Calculations on Y4In3 intermetallic [R-3, No. 148] with r²SCAN yield a maximum on-site magnetic moment of 0.54 μ_B, a magnetisation μ0M of 0.00 T, a magnitude of the spin polarization at the Fermi level of 0.00 % and an energy gain of the FM state over the most stable alternative spin configuration of -42 meV per magnetic atom.

With r²SCAN, we obtain for Zr6ReBi2 intermetallic [P-62m, No. 189] (remark: the magnetic order is undecided) a maximum on-site magnetic moment of 0.09 μ_B, a magnetisation μ0M of 0.03 T and a magnitude of the spin polarization at the Fermi level of 12 %.

Measurements on LaMnSi (P4/nmm) find an ordered moment of 3.27 μB (powder, for Mn, 1.4 K, neutron diffraction). Calculations on LaMnSi (lanthanum manganese silicide) [P4/nmm, No. 129] with r²SCAN yield a maximum on-site magnetic moment of 3.65 μ_B and an energy gain of the FM state over the most stable alternative spin configuration of -146 meV per magnetic atom.

With r²SCAN, we obtain for Nb2CrB2 [P4/mbm] (remark: the magnetic order is undecided) a maximum on-site magnetic moment of 0.34 μ_B, a magnetisation μ0M of 0.03 T, a magnitude of the spin polarization at the Fermi level of 35 % and an energy gain of the FM state over the most stable alternative spin configuration of 2 meV per magnetic atom.

With r2SCAN+U, we obtain for NiGe(BO3)2 [R-3, No. 148] (remark: the magnetic order is undecided) a maximum on-site magnetic moment of 1.74 μ_B, a magnetisation μ0M of 0.27 T and an energy gain of the FM state over the most stable alternative spin configuration of 0.0 meV per magnetic atom.

With r²SCAN, we obtain for ScNb2O6 (scandium niobium oxide) [P42/mnm, No. 136] a maximum on-site magnetic moment of 0.19 μ_B, a magnetisation μ0M of 0.00 T, a magnitude of the spin polarization at the Fermi level of 0.00 % and an energy gain of the FM state over the most stable alternative spin configuration of -10 meV per magnetic atom.

With r2SCANh, we obtain for LuWO4 (lutetium tungsten oxide) [P2/c, No. 13] a maximum on-site magnetic moment of 0.37 μ_B, a magnetisation μ0M of 0.00 T and an energy gain of the FM state over the most stable alternative spin configuration of -6 meV per magnetic atom.

Calculations on TlNi3O6 (thallium nickel oxide) [Cmcm, No. 63] with r²SCAN yield a maximum on-site magnetic moment of 0.80 μ_B, a magnetisation μ0M of 0.00 T and an energy gain of the FM state over the most stable alternative spin configuration of -3 meV per magnetic atom.

Calculations on MnFe4 intermetallic [Fmmm, No. 69] with r²SCAN yield a maximum on-site magnetic moment of 3.25 μ_B, a magnetisation μ0M of 0.00 T, a magnitude of the spin polarization at the Fermi level of 0.00 % and an energy gain of the FM state over the most stable alternative spin configuration of -9 meV per magnetic atom.

With r²SCAN, we obtain for Ca3VO6 (calcium vanadium oxide) [Cmc21, No. 36] a maximum on-site magnetic moment of 0.42 μ_B, a magnetisation μ0M of 0.00 T and an energy gain of the FM state over the most stable alternative spin configuration of -20 meV per magnetic atom.

With r²SCAN, we obtain for LuMoO4 [P2/c] a maximum on-site magnetic moment of 0.45 μ_B, a magnetisation μ0M of 0.00 T and an energy gain of the FM state over the most stable alternative spin configuration of -9.7 meV per magnetic atom.

Calculations on Y3Cu2Ga intermetallic [Cmcm, No. 63] with r²SCAN (remark: the magnetic order is undecided) yield a maximum on-site magnetic moment of 0.08 μ_B, a magnetisation μ0M of 0.05 T and a magnitude of the spin polarization at the Fermi level of 2 %.

Calculations on Fe2GeO5 [Pnnm] with r2SCAN+U yield a maximum on-site magnetic moment of 3.95 μ_B, a magnetisation μ0M of 0.00 T and an energy gain of the FM state over the most stable alternative spin configuration of -129 meV per magnetic atom.

Calculations on Ni14AlSi (nickel aluminum silicide) [P4/mmm, No. 123] with r²SCAN yield a maximum on-site magnetic moment of 0.89 μ_B, a magnetisation μ0M of 0.54 T, a magnitude of the spin polarization at the Fermi level of 74 % and an energy gain of the FM state over the most stable alternative spin configuration of 54 meV per magnetic atom.

With r²SCAN, we obtain for Sc3Se (scandium selenide) [Cmcm, No. 63] (remark: the magnetic order is undecided) a maximum on-site magnetic moment of 0.19 μ_B, a magnetisation μ0M of 0.00 T, a magnitude of the spin polarization at the Fermi level of 0.00 % and an energy gain of the FM state over the most stable alternative spin configuration of -1 meV per magnetic atom.

With HSE06, we obtain for Rb2FeF4 [I4/mmm] a maximum on-site magnetic moment of 3.44 μ_B, a magnetisation μ0M of 0.00 T and an energy gain of the FM state over the most stable alternative spin configuration of -26 meV per magnetic atom.

Calculations on LaGd2CuO6 (lanthanum gadolinium copper oxide) [P-1, No. 2] with r2SCAN+U yield a maximum on-site magnetic moment of 6.83 μ_B, a magnetisation μ0M of 0.00 T and an energy gain of the FM state over the most stable alternative spin configuration of -2 meV per magnetic atom.

With HSE06, we obtain for CaLaCoNbO6 [Pc, No. 7] a maximum on-site magnetic moment of 2.63 μ_B, a magnetisation μ0M of 0.00 T and an energy gain of the FM state over the most stable alternative spin configuration of -5 meV per magnetic atom.

Calculations on ScTiO3 (scandium titanium oxide) [R-3, No. 148] with r2SCAN+U yield a maximum on-site magnetic moment of 0.67 μ_B, a magnetisation μ0M of 0.00 T and an energy gain of the FM state over the most stable alternative spin configuration of -1 meV per magnetic atom.

With r²SCAN, we obtain for CsCl-type CoBe a maximum on-site magnetic moment of 0.52 μ_B, a magnetisation μ0M of 0.31 T, a magnitude of the spin polarization at the Fermi level of 64 % and an energy gain of the FM state over the most stable alternative spin configuration of 13 meV per magnetic atom.

Calculations on Ni3SeO6 [R3, No. 146] with r2SCAN+U yield a maximum on-site magnetic moment of 1.68 μ_B, a magnetisation μ0M of 0.00 T and an energy gain of the FM state over the most stable alternative spin configuration of -14 meV per magnetic atom.

Calculations on Nb3SiTe6 [Pnma] with r2SCAN+rVV10 (remark: the magnetic order is undecided) yield a maximum on-site magnetic moment of 0.17 μ_B, a magnetisation μ0M of 0.02 T, a magnitude of the spin polarization at the Fermi level of 8 % and an energy gain of the FM state over the most stable alternative spin configuration of 0.0 meV per magnetic atom.

With r2SCAN+rVV10, we obtain for NiAs-type titanium monoantimonide (remark: the magnetic order is undecided) a maximum on-site magnetic moment of 0.29 μ_B, a magnetisation μ0M of 0.00 T, a magnitude of the spin polarization at the Fermi level of 0.00 % and an energy gain of the FM state over the most stable alternative spin configuration of -2 meV per magnetic atom.

Calculations on ZnMnO3 [R-3] with r2SCAN+U yield a maximum on-site magnetic moment of 2.65 μ_B, a magnetisation μ0M of 0.72 T and an energy gain of the FM state over the most stable alternative spin configuration of 5 meV per magnetic atom.

Calculations on Na2MnSiO4 [Pc] with r²SCAN yield a maximum on-site magnetic moment of 3.97 μ_B, a magnetisation μ0M of 0.00 T and an energy gain of the FM state over the most stable alternative spin configuration of -2 meV per magnetic atom.

With r²SCAN, we obtain for Al2IrO6 (aluminum iridium oxide) [P42/mnm, No. 136] a maximum on-site magnetic moment of 0.34 μ_B, a magnetisation μ0M of 0.00 T and an energy gain of the FM state over the most stable alternative spin configuration of -13 meV per magnetic atom.

With r2SCAN+U, we obtain for VMo2O6 (vanadium molybdenum oxide) [P42/mnm, No. 136] a maximum on-site magnetic moment of 1.14 μ_B, a magnetisation μ0M of 0.59 T, a magnitude of the spin polarization at the Fermi level of 100 % and an energy gain of the FM state over the most stable alternative spin configuration of 17 meV per magnetic atom.

Calculations on In2V2O7 (indium vanadium oxide) [C2/m, No. 12] with r2SCAN+U+rVV10 (remark: the magnetic order is undecided) yield a maximum on-site magnetic moment of 0.85 μ_B, a magnetisation μ0M of 0.16 T and an energy gain of the FM state over the most stable alternative spin configuration of 0.0 meV per magnetic atom.

Calculations on Y6MnSi2S14 [P3] with r²SCAN (remark: the magnetic order is undecided) yield a maximum on-site magnetic moment of 4.25 μ_B, a magnetisation μ0M of 0.12 T and an energy gain of the FM state over the most stable alternative spin configuration of -2 meV per magnetic atom.

With r²SCAN, we obtain for TiVInC (titanium vanadium indium carbide) [P-3m1, No. 164] (remark: the magnetic order is undecided) a maximum on-site magnetic moment of 0.25 μ_B, a magnetisation μ0M of 0.06 T, a magnitude of the spin polarization at the Fermi level of 28 % and an energy gain of the FM state over the most stable alternative spin configuration of 0.0 meV per magnetic atom.

Calculations on Ba5Nb3O13 (barium niobium oxide) [P63/m, No. 176] with r²SCAN yield a maximum on-site magnetic moment of 0.92 μ_B, a magnetisation μ0M of 0.00 T and an energy gain of the FM state over the most stable alternative spin configuration of -4 meV per magnetic atom.

Calculations on TiPt5P [P4/mmm] with r²SCAN (remark: the magnetic order is undecided) yield a maximum on-site magnetic moment of 0.26 μ_B, a magnetisation μ0M of 0.03 T, a magnitude of the spin polarization at the Fermi level of 20 % and an energy gain of the FM state over the most stable alternative spin configuration of -3 meV per magnetic atom.